First-principles data

Within PBE+U, La<sub>3</sub>MnO<sub>6</sub> (Cmc2<sub>1</sub>, #36) is found to have a formation energy of -3.38 eV/atom.

RbBe<sub>3</sub>FeF<sub>9</sub> (P1, #1) was studied in r²SCAN, where its highest spin moment of any atom equals 3.730 μB.

In the lab, Ni (fcc, Fm-3m) at ambient pressure shows a saturation moment per atom of 0.604 μB. Ni (nickel) (I4/mmm, #139) (8 GPa) was studied in LDA (remark: doubtful), where its net spin moment equals 0.57 Bohr magnetons per atom.

Within GGA-PBEsol, CsPbBr2I (P4/mmm) (Pmmm order) is found to have a volume per atom of 43.1 Å3/atom.

Within vdW-DF-C09, HfZrTaNb<sub>2</sub>N<sub>5</sub> (Imm2, #44) (+2.4% [001]/[100] shear strain) is found to have a density of states within about 0.2 eV of the Fermi energy of 0.370 states/eV per atom.

TiGaAl (I4<sub>1</sub>md, #109) (uniaxial strain ∥ [001]: +3%, transverse dimensions constant) was studied in GGA-PBEsol, where its density of states within about 0.4 eV of the Fermi energy equals 0.457 states/eV per atom, its strain energy equals 8.469 meV per atom and its tension-positive uniaxial stress equals 6.114 GPa.

LiAg3O2 (Ibam) (+1.12% shear strain between [010] and [001]) was studied in GGA-PBEsol, where its mean nearest-neighbour distance equals 2.052 angstrom, its shortest Ag nearest-neighbour distance equals 2.097 angstrom and its largest Ag–ligand distance in the first coordination shell equals 2.108 angstrom.

Within rSCAN, ordered WSe<sub>0.75</sub>Te<sub>1.25</sub> (P3m1, #156) is found to have a theoretical electronic band gap of 0.34 eV.

Measurements on unstrained SiC (6H, P63mc) find a band gap of 3.03 eV. Within GFN1-xTB (tight binding), moissanite-6H (silicon carbide) (uniaxial strain ∥ [11-20]: +1%, transverse dimensions constant) is found to have a theoretical electronic band gap of 2.23 eV.

alpha-zirconium nitride bromide (+1.6% (001) biaxial strain) was studied in MACE-MPA-0+D3(BJ) (machine-learned potential), where its strain energy equals 5.507 meV per atom and its mean in-plane normal stress in the tension-positive convention equals 2.583 GPa.

Within GGA-PBEsol, Sr2InVO6 (Fm-3m) (+0.75% shear strain between [110] and [001]) (remark: doubtful) is found to have a CBM effective mass of 2.08 m₀.

CrVCN (P4/mmm, #123) was studied in MACE-MPA-0 (machine-learned potential), where its lowest zone-centre optic mode frequency (negative when imaginary) equals 89.81 cm^-1.

TiNbCo<sub>4</sub> (R-3m, #166) was studied in r²SCAN, where its volume per atom equals 12.1 Å3/atom.

zinc-blende SiGe (F-43m) was studied in r²SCAN+rVV10, where its theoretical direct gap E<sub>g</sub>,dir equals 2.186 eV.

Within PET-OMat-S+D3(BJ) (machine-learned potential), Cd<sub>4</sub>Mn<sub>2</sub>Se<sub>3</sub>Te<sub>3</sub> (Pm, #6) (remark: without LO-TO splitting) is found to have a highest Γ-point phonon frequency of 215 cm^-1.

Within LDA, ordered WSe<sub>0.5</sub>Te<sub>1.5</sub> (P3m1, #156) (remark: without LO-TO splitting) is found to have a highest Γ-point phonon frequency of 277 cm^-1.

Within GGA-PBE, ordered Ba<sub>0.5</sub>Ca<sub>0.5</sub>Si<sub>2</sub> (P2/m, #10) is found to have a density of states within about 0.2 eV of the Fermi energy of 0.220 states/eV per atom.

Within GFN1-xTB (tight binding), Al<sub>3</sub>PAs<sub>2</sub> (P3m1, #156) (+1% (0001) biaxial strain) is found to have a volume per atom of 21.8 Å3/atom.

Within MACE-MPA-0 (machine-learned potential), NaLaS<sub>2</sub> (sodium lanthanum sulfide) (R-3m, #166) (4.5 GPa) is found to have a Hill-averaged shear modulus G<sub>H</sub> of 29.26 GPa, an E<sub>VRH</sub> of 74.45 GPa, an elastic stiffness c11 of 109.7 GPa, an elastic stiffness c12 of 37.31 GPa, an elastic stiffness c13 of 39.28 GPa and an elastic stiffness c33 of 59.87 GPa.

Pb3Ge13 (P3m1) (at 4 GPa) was studied in GGA-PBE, where its density of states within about 0.4 eV of the Fermi energy equals 0.165 states/eV per atom.

Within GGA-PBEsol, Ta5TiC6 (C2/m) (+1.2% biaxial strain in the (001) plane) is found to have a largest Ti–ligand distance in the first coordination shell of 2.224 angstrom and an ε<sub>zz</sub> (z normal to the (001) plane) of -0.779 %.

Pb<sub>2</sub>ZrNbO<sub>6</sub> (P4/mmm, #123) (ε_[110] = +3%, uniaxial) was studied in GGA-PBE, where its density of states within about 0.2 eV of the Fermi energy equals 0.337 states/eV per atom.

Hf5Nb3 (Pm) was studied in LDA, where its mass density equals 12.49 g/cm^3, its mean nearest-neighbour distance equals 2.782 angstrom, its a-axis length equals 5.416 angstrom, its b lattice parameter equals 2.924 angstrom, its length of lattice vector c equals 9.834 angstrom and its conventional-cell β equals 91.67 deg.

Experiment gives MoP (P-6m2) a band gap of 0 eV (a metal, no gap). Within WC, MoP (molybdenum phosphide) (Fm-3m, #225) is found to have a theoretical electronic band gap of 0.00 eV.